Within r2SCAN+rVV10 and r2SCAN, Tl3VSe4 [I-43m] is found to have a strongest infrared line of 66 cm-1, a strongest infrared line's intensity of 693 km/mol, a total infrared intensity of 1084 km/mol and a highest polar longitudinal frequency of 381 cm-1.
Within r2SCAN with spin–orbit coupling, CuScW2O8 [P-1] (remark: The undoped crystal's own electrons and holes change the coefficient by 10 μV/K or more up to 10¹⁹ per cm³ at 900 K, and the second set's often at heavier doping and lower temperature too. Those values, of which some even have their sign reversed, hang on the gap, and on giving electrons and holes the same relaxation time. r2SCAN usually makes a gap too narrow. HSE06 gives these bands a gap of 2.08 eV) is found to have a undoped Seebeck coefficient (best conducting, 600 K) of -321 μV/K, a undoped Seebeck coefficient (best conducting, 900 K) of -258 μV/K, a undoped Seebeck coefficient (second, 600 K) of -727 μV/K, a undoped Seebeck coefficient (second, 900 K) of -497 μV/K, a undoped Seebeck coefficient (third, 600 K) of 72 μV/K and a undoped Seebeck coefficient (third, 900 K) of -110 μV/K.
Within r2SCAN+U+rVV10, CsCrCl3 [C2/c] (at 300 K) is found to have a frequency below which heat is carried in 100 nm grains (50%) of 40 cm-1 and a frequency below which heat is carried in 100 nm grains (90%) of 129 cm-1.
Within r2SCAN+U, Ca2CoWO6 [R3] (remark: without LO-TO splitting) is found to have a highest zone-center phonon of 834 cm⁻¹. Measurements on Ca2CoWO6 (P21/c) find a highest zone-centre phonon of 825 cm⁻¹ (powder, Raman).
Ba2Ca2As2O [I4/mmm] was studied in HSE06 with spin–orbit coupling, where its undoped Seebeck coefficient (600 K) equals -100 μV/K and its undoped Seebeck coefficient (900 K) equals -108 μV/K.
half-Heusler TaCoSn was studied in r2SCAN, where its static dielectric constant equals 29.5.
Within r2SCAN, Hf2(CN2)N2 [P-3m1] is found to have a vibrational free energy (50 K) of 92 meV/atom, a vibrational free energy (100 K) of 90 meV/atom, a vibrational free energy (200 K) of 81 meV/atom, a vibrational free energy (298 K) of 65 meV/atom, a vibrational free energy (600 K) of -17 meV/atom and a vibrational free energy (1000 K) of -176 meV/atom.
Holes in MgB2C2 [Pnnm] was studied in HSE06 with spin–orbit coupling, where its highest power factor over relaxation time (with a coefficient of at least 100 microvolt per K, 300 K) equals 5.1 ×10¹⁰ W/(m K² s) and its highest power factor over relaxation time (with a coefficient of at least 100 microvolt per K, 600 K) equals 26 ×10¹⁰ W/(m K² s).
Sm3NiGaS7 [P63] (temperature: 300 K) was studied in r2SCAN, where its frequency below which heat is carried in 100 nm grains (50%) equals 43 cm-1 and its frequency below which heat is carried in 100 nm grains (90%) equals 107 cm-1.
Within r2SCAN, Sc5Ge3 [P63/mcm] (at 600 K) (remark: metallic, and in good metals electrons carry most of the heat; by r2SCAN, their part is 8.5 W/(m K) at 300 K; the lattice part leaves out scattering by electrons, so may be too high) is found to have a lattice thermal conductivity of 3.5 W/(m K), an isotopically pure lattice thermal conductivity of 3.5 W/(m K), a lattice thermal conductivity in 100 nm grains of 2.8 W/(m K), a lattice thermal diffusivity of 1.7 mm²/s, an isochoric heat capacity of 2.02 MJ/(m³ K) and a heat capacity weighted anharmonic linewidth percent of frequency of 1.5.
Within r2SCAN, iron tetraboride [Pnnm] is found to have a thermal expansion at 300 K (a) of 12.7 ppm/K, a thermal expansion at 300 K (b) of 3.5 ppm/K and a thermal expansion at 300 K (c) of 2.2 ppm/K.
Within HSE06 with spin–orbit coupling, p-type carriers in K2CuVS4 [Fddd] is found to have a Seebeck coefficient at 600 K (doping 1e+18 per cm³) of 744 μV/K, a Seebeck coefficient at 600 K (doping 1e+19 per cm³) of 546 μV/K, a Seebeck coefficient at 600 K (doping 1e+20 per cm³) of 349 μV/K and a Seebeck coefficient at 600 K (doping 1e+21 per cm³) of 161 μV/K.